Simulation summary

DFT-HSE06 run on WMoGeSi3 (space group Amm2) finished: volume = 13.7 Å^3/atom
HISS+SOC run on BeSiBi2 (space group I-42d) (remark: doubtful: the gap is so narrow that the bands may be inverted) finished: m_h* (harmonic average over directions) = 0.094 m_0
LAK run on Mn3MoRu2 (space group P4/mmm) (remark: doubtful) finished: net magnetization = 1.23 μB/atom
DFT-r2SCAN run on In3Al2P5 (space group I-4m2), ε_biax = -2% in the (001) plane finished: low-frequency dielectric constant = 11.1
DFT (LDA) run on CsRbIn2O4 (space group I-4) finished: enthalpy of formation = -1.68 eV atom⁻¹
WC run on Ti6O (space group Cmmm) finished: volume = 14.6 Å^3/atom [expt.: Ti6O (P-31m): volume 15.43 Å³/atom (diffraction)]
DFT-r2SCAN run on ScMo5 (space group C2/m) finished: min. Sc–1NN distance = 2.825 Å, largest Sc–ligand distance in the first coordination shell = 3.183 Å
PET-OMAD-S (machine-learned potential) run on lonsdaleite silicon finished: volume = 20.0 Å^3/atom [expt.: Si (Fd-3m): volume 20.02 Å³/atom (diffraction)]
DFT-HSE06 run on VCuAl2 (space group P4/mmm) finished: volume = 13.5 Å^3/atom
DFT (LDA) run on TaTiC2 (space group Pmmn) (remark: doubtful: it includes the strain energy of another functional's geometry) finished: enthalpy of formation = -0.84 eV atom⁻¹
DFT-r2SCAN run on Ga4AlAs3Sb2 (space group R3m), +2.4% biaxial strain in the (10-10) plane finished: cell length c = 51.91 Å, volumetric mass density = 4.938 g/cm^3, ⟨d_NN⟩ = 2.531 Å, min. Sb–1NN distance = 2.600 Å, largest Sb–ligand distance in the first coordination shell = 2.709 Å, (10-10) out-of-plane strain = -1.332 %
PET-MAD-S 1.6 (machine-learned potential) run on SnPbAuCl7 (space group P1) finished: compression modulus = 13 GPa
DFT-HSE06 run on Li2NaTaS4 (space group P-42m), +4.5% (001) biaxial strain, out-of-plane dimension fixed finished: calculated band gap = 4.20 eV
DFT-HSE06 run on Mg2KGaS4 (space group I-42m), on the lattice of Mg2AgGaS4 finished: calculated band gap = 4.23 eV
AM05 run on LiScAuGa (space group F-43m) finished: enthalpy of formation = -0.66 eV atom⁻¹
DFT-r2SCAN run on K2ZnPbO4 (space group P2/m), fixed K2CdPbO4 cell (remark: without LO-TO splitting) finished: highest-frequency Γ mode without LO–TO splitting = 467 cm⁻¹